Calculated properties

L12 Ni3Pd
functional: LAK
net spin moment: 0.74 μ_B/atom
measured: Ni0.75Pd0.25 (alloy, Fm-3m): saturation moment per atom = 0.59 μB

HfGe (P63/mmc)
functional: PBEsol
volume: 19.3 Å³/atom

CrAg3Se4 (P-43m)
functional: r²SCAN
remark: without LO-TO splitting
highest optical phonon frequency at Γ: 286 cm⁻¹

Sc2InYN4 (P2/m)
functional: LDA
volume: 11.9 Å³/atom